Computed values

We ran PBE on GaAlSb2 (R3m) and found that its elastic constant C33 is 96.04 GPa, its elastic constant C44 is 25.61 GPa, its Poisson's ratio (Hill average) is 0.244, its Vickers hardness (empirical estimate) is 4.381 GPa, its longitudinal speed of sound in a polycrystal is 4.270 km/s and its transverse speed of sound in a polycrystal is 2.486 km/s. Experimentally, Al0.5Ga0.5Sb (alloy, F-43m) has a Knoop hardness of 335 kgf/mm² (polycrystal).
When magnesium tin nitride (MgSnN2) (P3m1) (using the MgGeN2 cell parameters) is calculated with PBE, the elastic constant C33 is 317.7 GPa and the elastic constant C44 is 29.26 GPa.
When HfSnS4 (P-3m1) (using the HfSnSe4 cell parameters) is calculated with rev-vdW-DF2, the elastic constant C33 is 2.11 GPa, the elastic constant C44 is 4.70 GPa and the Poisson's ratio (Hill average) is 0.104.
We ran PBE on GaAlP2 (P-4m2) and found that its elastic constant C33 is 120.6 GPa and its elastic constant C44 is 60.25 GPa.
We ran rSCAN on ScInN2 (P4/mmm) and found that its elastic constant C33 is 316.2 GPa and its elastic constant C44 is 142.8 GPa.
We ran PBEsol+D3 on MgCdSe2 (R3m) and found that its elastic constant C33 is 76.54 GPa, its elastic constant C44 is 11.56 GPa, its Poisson's ratio (Hill average) is 0.383, its longitudinal speed of sound in a polycrystal is 3.965 km/s, its transverse speed of sound in a polycrystal is 1.728 km/s and its elastic Debye temperature is 193.8 K.
We ran PBE on CsAu3O2 (P-3m1) and found that its elastic constant C33 is 9.93 GPa, its elastic constant C44 is 1.51 GPa, its Poisson's ratio (Hill average) is 0.393, its longitudinal speed of sound in a polycrystal is 1.287 km/s, its transverse speed of sound in a polycrystal is 0.540 km/s and its elastic Debye temperature is 59.29 K.
When wurtzite silicon carbide (starting from the wurtzite structure) is calculated with GFN1-xTB (tight binding), the elastic constant C33 is 469.4 GPa, the elastic constant C44 is 107.4 GPa, the energy relative to the P63mc structure is 19.63 meV/atom, the Poisson's ratio (Hill average) is 0.231, the Vickers hardness (empirical estimate) is 20.07 GPa and the longitudinal speed of sound in a polycrystal is 11.37 km/s. As measured, SiC (6H, P63mc) has a Poisson's ratio of 0.17. As measured, SiC (hexagonal, P63mc) has a Vickers hardness of 2500 kgf/mm² (load 50-1000 g). As measured, SiC (phase not stated) has a longitudinal speed of sound of 11.73 km/s (ultrasonic).
When Cd3S2Se (I-4m2) is calculated with PBE+D3(BJ), the elastic constant C33 is 65.94 GPa, the elastic constant C44 is 22.18 GPa, the Poisson's ratio (Hill average) is 0.377, the longitudinal speed of sound in a polycrystal is 3.887 km/s, the transverse speed of sound in a polycrystal is 1.726 km/s and the elastic Debye temperature is 194.6 K.
We ran PBE+D3(BJ) on LuScO2Br2 (P4mm) and found that its elastic constant C33 is 31.75 GPa, its elastic constant C44 is 5.02 GPa and its Poisson's ratio (Hill average) is 0.285.
We ran LDA on 3R-molybdenum disulphide (R3m) and found that its elastic constant C33 is 59.61 GPa, its elastic constant C44 is 27.00 GPa and its Poisson's ratio (Hill average) is 0.205. Experiment gives MoS2 (R3m) a C33 of 48.3 GPa (extrapolated to the bulk, at room temperature, by Raman spectroscopy of interlayer modes, on thin flakes of 2 to 13 layers) and a C44 of 16.9 GPa (3-layer polytype, Raman interlayer shear modes).
We ran PBE on SnSi4C5 (I-4m2) and found that its elastic constant C33 is 332.1 GPa and its elastic constant C44 is 189.7 GPa.
When Sc2GaAlN4 (P4/mmm) is calculated with PBEsol, the elastic constant C33 is 374.2 GPa, the elastic constant C44 is 175.0 GPa, the Poisson's ratio (Hill average) is 0.206, the longitudinal speed of sound in a polycrystal is 9.328 km/s, the transverse speed of sound in a polycrystal is 5.676 km/s and the elastic Debye temperature is 860.7 K.
When tetragonal PTO is calculated with PBE, the elastic constant C33 is 45.29 GPa, the elastic constant C44 is 34.12 GPa, the Poisson's ratio (Hill average) is 0.251, the longitudinal speed of sound in a polycrystal is 4.010 km/s, the transverse speed of sound in a polycrystal is 2.313 km/s and the elastic Debye temperature is 316.9 K. Measurements on it find a C33 of 70 GPa (single crystal, Brillouin scattering), a C44 of 65 GPa (perovskite, 300 K, Brillouin scattering), a Poisson's ratio of 0.2 (tetragonal perovskite) and a Debye temperature of 337 K (polycrystal, calorimetric, specific heat).
We ran PBEsol on InAlN2 (R-3m) (on the lattice of ScAlN2) and found that its elastic constant C33 is 554.6 GPa, its elastic constant C44 is 166.3 GPa, its Poisson's ratio (Hill average) is 0.254, its longitudinal speed of sound in a polycrystal is 8.381 km/s, its transverse speed of sound in a polycrystal is 4.813 km/s and its elastic Debye temperature is 744.8 K.
When 1T-platinum ditelluride is calculated with optB88-vdW, the elastic constant C33 is 38.61 GPa and the elastic constant C44 is 21.60 GPa.